Computed values

r2SCAN gives HfTaSi [Ima2, orthorhombic] an electron-phonon coupling constant λ of 0.376 and an electrons' mean free path at 300 K of 5.339 nm. r2SCAN gives CuAl7 [P-1, triclinic] (on the lattice of AgAl7) an electron-phonon coupling constant λ of 0.541 and an electrons' mean free path at 300 K of 11.61 nm. r2SCAN gives La2PdCu3 [Pmm2, orthorhombic] an electron-phonon coupling constant λ of 0.576 and an electrons' mean free path at 300 K of 4.534 nm. r2SCAN predicts that Ti2Al [Cmcm] has an electron-phonon coupling constant λ of 0.508 and an electrons' mean free path at 300 K of 2.788 nm. r2SCAN predicts that LaAgZnAl2 [Imm2] has an electron-phonon coupling constant λ of 0.378 and an electrons' mean free path at 300 K of 8.551 nm. PBEsol predicts that VNi2 [Immm, orthorhombic] (on the lattice of MoNi2) has an electron-phonon coupling constant λ of 0.457 and an electrons' mean free path at 300 K of 3.981 nm. r2SCAN gives Nb3Sb [Pm-3n, cubic] (+1.2% biaxial strain in the (110) plane) an electron-phonon coupling constant λ of 0.367 and an electrons' mean free path at 300 K of 4.860 nm. Measurements on unstrained Nb3Sb (Pm-3n) find an electron–phonon coupling constant of 0.3 (polycrystal, by McMillan's formula, McMillan equation). r2SCAN predicts that TaTiW [Imma, orthorhombic] has an electron-phonon coupling constant λ of 0.519 and an electrons' mean free path at 300 K of 2.688 nm. r2SCAN predicts that LaZnSi [Imma, orthorhombic] has an electron-phonon coupling constant λ of 0.327 and an electrons' mean free path at 300 K of 6.366 nm. PBEsol gives W2AgRh [Pmm2, orthorhombic] (on the lattice of W2IrRh) an electron-phonon coupling constant λ of 0.478 and an electrons' mean free path at 300 K of 5.256 nm. PBEsol gives Cu3Pt [Pm-3m] an electron-phonon coupling constant λ of 0.129 and an electrons' mean free path at 300 K of 28.56 nm. r2SCAN gives Au3Pd [Pmm2, orthorhombic] an electron-phonon coupling constant λ of 0.143 and an electrons' mean free path at 300 K of 33.05 nm.